DFT results

Task: estimate the HSE06 result for Ta2IrBa2TlO9 (P-3m1, trigonal).
Answer: calculated band gap 3.1 eV

Q: What does r²SCAN+U+rVV10 give for Y2BiNiO6 (yttrium bismuth nickel oxide) (Fmmm, orthorhombic)?
A: The formation energy is -2.5 eV per atom.

Q: What does r²SCAN+U give for TiO (Pm-3m)?
A: The formation energy is -2.5 eV per atom.
When TiO (phase not stated) is measured, the formation enthalpy is -520 kJ/mol (298 K).

Q: What does HSE06 with spin-orbit coupling give for pilsenite (Bi4Te3)?
A: The narrowing of HSE06's band gap by spin-orbit coupling is 0.00 eV.

Q: What does r2SCAN give for LaRhS3 (lanthanum rhodium sulfide) (Pnma, orthorhombic)?
A: The volume is 20 Å³ per atom.

Task: estimate the r²SCAN+rVV10 result for Zr2CrAsSe4 (P3m1, trigonal).
Answer: density 5.52 g/cm³, energy above competing phases 58 meV/atom, cohesive energy 4.92 eV/atom and states at Fermi level 0.17 per eV per atom

Q: What does r2SCAN give for Sc6Ru8Ir8Si7 (scandium ruthenium iridium silicide) (Fm-3m, cubic)?
A: The volume is 15 Å³ per atom.

Q: What does r2SCAN give for the (112) surface plane of Ta-Mn compound TaMn (P4/nmm, tetragonal)?
A: The surface energy is 2.6 J/m².

Task: estimate the r²SCAN+rVV10 result for GdBi3O6 (P2/c).
Answer: volume 17 Å³ per atom

Task: estimate the r²SCAN+rVV10 result for alpha-Bi2O2(SeO3) (Aem2) (no spin).
Answer: density 7.61 g/cm³ and cohesive energy 4.01 eV/atom

Task: estimate the r2SCAN result for the (102) surface plane of AgAcOSe (P4/nmm, tetragonal).
Answer: ionization potential 4.2 eV

Q: What does a Pourbaix diagram (r²SCAN+rVV10, with tabulated energies of ions and oxides) give for MgSO3·5H2O (P1) (pH: 7)?
A: The driving force to decompose in water at pH 7 and 1.23 V is 0.15 eV per atom, the share of its atoms other than O and H that dissolve or leave as gas at pH 7 and 1.23 V is 100 % and the volume of the solids with oxygen that it turns into at pH 7 and 1.23 V, over its own is 0.0.

Task: estimate the r²SCAN+rVV10 result for ZrTaV2Se6 (Pmc21).
Answer: formation energy -1.2 eV per atom

Task: estimate the r²SCAN+rVV10 result for Mg2OCN2 (C2/m, monoclinic).
Answer: density 2.86 g/cm³, energy above competing phases 31 meV/atom and cohesive energy 5.47 eV/atom

Task: estimate the r2SCAN result for the (001) surface of Li5Cu14Au4As2Cl3 (P4/mmm).
Answer: surface energy 0.2 J/m²

Q: What does HSE06 give for Ag2HgZnCl4 (silver mercury zinc chloride) (I-42m, tetragonal)?
A: The calculated band gap is 2.4 eV.

Task: estimate the r2SCAN result for Sc2MgFeRh2 (P-3m1).
Answer: bulk modulus 114 GPa

Q: What does r2SCAN give for Ni2Al2Si (nickel aluminum silicide) (P-3m1, trigonal)?
A: The bulk modulus is 164 GPa.

Task: estimate the diffusion Monte Carlo on cohesion (with LDA's fixed nodes, against r²SCAN+rVV10) result for α-alumina.
Answer: correction by diffusion Monte Carlo to the cohesive energy -0.10 eV per atom

Q: What does r2SCAN give for BaCr2O4 (barium chromium oxide) (Fd-3m, cubic)?
A: The largest atomic moment is 2.52 μB, the magnetisation is 0.75 T and the lead of parallel spins over the best other order is 7 meV per magnetic atom.

Task: estimate the r2SCAN result for AcMn2Si2 (actinium manganese silicide) (I4/mmm, tetragonal).
Answer: bulk modulus 80 GPa

Task: estimate the r2SCAN result for Y4CoPd11 (I4/mmm).
Answer: volume 17 Å³ per atom

Task: estimate the r²SCAN+U result for Ti2NbO5 (titanium niobium oxide) (Pmn21, orthorhombic).
Answer: density 5.06 g/cm³ and energy above competing phases 32 meV/atom

Task: estimate the r²SCAN+rVV10 result for Cu2NiWS5 (copper nickel tungsten sulfide) (P1, triclinic).
Answer: largest atomic moment 0.66 μB, magnetisation 0.00 T and size of the spin polarisation at Fermi level 0.00 %